First-principles data

Calculations on Y3ScCu4 (P4/mmm) with DFT (PBEsol) (remark: without LO-TO splitting) yield a highest Γ-point phonon frequency of 218 cm^-1.
Calculations on GaAl5N6 (P31m) with DFT (PBEsol) yield a stiffness matrix element C13 of 103.7 GPa, a stiffness matrix element C33 of 368.7 GPa, a stiffness matrix element C44 of 106.4 GPa, a Voigt-Reuss-Hill Poisson ratio ν_VRH of 0.255, a Vickers hardness (empirical model) of 17.74 GPa and a speed of sound (longitudinal, polycrystalline) of 9.735 km s⁻¹.
With DFT (r2SCAN), we obtain for IrAg2Cu3 (P2/m) a formation energy of 0.19 eV/atom.
Calculations on K2TlCl3 (Immm) with DFT (PBEsol) yield a θD from elastic constants of 172.0 K.
With PET-OMat-S+D3(BJ) (machine-learned potential), we obtain for Mg2Zn3O5 (I-4m2) (ε_biax = -2% in the (001) plane) a strain energy Es of 3.441 meV atom⁻¹ and a half-trace of the in-plane stress tensor (compression negative) of -2.344 GPa.
Calculations on delafossite YCuO2 (R-3m) with hybrid DFT (HSE06) yield a theoretical energy band gap of 4.09 eV. In experiments on YCuO2 (phase not stated), the optical gap is 3.5 eV.
Calculations on In2GaAlSb4 (R3m) with B1WC yield a theoretical energy band gap of 0.51 eV.
Calculations on Ag2PSe4 (I-42m) with DFT (PBEsol) (remark: doubtful: it relaxed to a cell whose proportions differ from the given one's by over 8%) yield a formation energy of -0.01 eV/atom.
With hybrid DFT (HSE06), we obtain for Mg2SeTe (P3m1) a theoretical energy band gap of 2.63 eV.
With DFT (PBEsol), we obtain for Ca2Nb2O7 (Cmc21) a lowest zone-centre optic mode frequency (negative when imaginary) of 62.02 cm^-1, an average high-frequency dielectric constant of 4.834 and a static refractive index n(0) averaged over directions of 2.199. As measured, Ca2Nb2O7 (phase not stated) has a refractive index of 2.17 (single crystal, greatest principal value).
Calculations on Hg2Zn3S2Te3 (R3m) with DFT (PBEsol) yield a stiffness matrix element C44 of 17.03 GPa, a Voigt-Reuss-Hill Poisson ratio ν_VRH of 0.336, a speed of sound (longitudinal, polycrystalline) of 3.467 km s⁻¹, a transverse wave speed cT in a polycrystalline solid of 1.722 km s⁻¹ and a θD from elastic constants of 192.3 K.
With DFT (LDA), we obtain for LuWN3 (R3c) (remark: doubtful) a hole eff. mass (directional harmonic avg.) of 0.921 mₑ.
Calculations on CdZn3S2Te2 (R3m) with DFT (LDA) yield an average volume per atom of 24.2 Å^3/atom.
Calculations on WRh2Al (I4/mmm) (on the lattice of TaRh2Al) with hybrid DFT (HSE06) yield a theoretical energy band gap of 0.00 eV.
Calculations on Hg4CdSe2Te3 (Imm2) (-1% biaxial strain in the (010) plane) with PET-OMat-S (machine-learned potential) yield a lowest zone-centre optic mode frequency (negative when imaginary) of 18.20 cm^-1.
Calculations on W3IrPt2 (P4/mmm) (constrained to the Nb3IrPt2 lattice) with DFT (r2SCAN) yield an average DOS within approximately ±0.2 eV of the Fermi level of 0.672 states/eV per atom, a polarization-averaged intraband plasma energy of 4.784 eV, a basal-plane Drude plasma energy ħω_p of 5.340 eV, a Drude ħω_p (c-axis component) of 3.408 eV, a ρ0λ averaged over transport directions of 13.60 10⁻¹⁶ Ω m² and a (ρλ)_ab of 11.20 10⁻¹⁶ Ω m².
With SG4, we obtain for Pb3Sn3S2Se4 (P-3m1) (uniaxial strain ∥ [1-100]: +2.25%) a strain energy Es of 2.267 meV atom⁻¹ and a stress along the uniaxial loading direction (positive for tension) of 1.274 GPa.
Calculations on LaAgInGa2 (Imm2) with DFT (PBEsol) yield a lowest zone-centre optic mode frequency (negative when imaginary) of 60.30 cm^-1, an electron-phonon interaction constant lambda of 0.286 and a mean free path of electrons at 300 K of 11.39 nm.
With DFT (r2SCAN), we obtain for GaAl2B2Sb5 (R3m) an a of 4.101 Å, a c-axis length of 50.87 Å, a crystal density of 5.069 g/cm³, a mean nearest-neighbour distance of 2.450 Å, a shortest Ga–neighbor distance in the first coordination shell of 2.570 Å and a distance from Ga to its farthest first-shell neighbor of 2.622 Å.
Calculations on NbSe (P63/mmc) with DFT (r2SCAN) yield a formation energy of -0.67 eV/atom.
Calculations on CdAl4P4Se (R3m) with MACE-MPA-0 (machine-learned potential) yield a lowest zone-centre optic mode frequency (negative when imaginary) of 43.56 cm^-1.
Calculations on Hf4AlPC2 (P-6m2) with DFT (r2SCAN) yield an average DOS within approximately ±0.2 eV of the Fermi level of 0.360 states/eV per atom.
With DD-r²SCANH, we obtain for chalcopyrite silver gallium sulfide ((110) plane strained biaxially by +3%, remaining dimensions unchanged) a theoretical energy band gap of 2.41 eV. Measurements on unstrained AgGaS2 (chalcopyrite, I-42d) find a band gap of 2.7 eV (298 K).
Calculations on MnGa4 (Im-3m) (ε_biax = +2% in the (001) plane) with r²SCAN+SOC yield an average DOS within approximately ±0.4 eV of the Fermi level of 0.258 states/eV per atom, a maximum local spin moment of 2.132 μ_B and a max. abs. orbital moment on a single atom of 0.003 μ_B. Experimentally, unstrained MnGa4 (cubic PtHg4 type, Im-3m) has an ordered moment of 0.8 μB (for Mn, 1.5 K, neutron powder diffraction).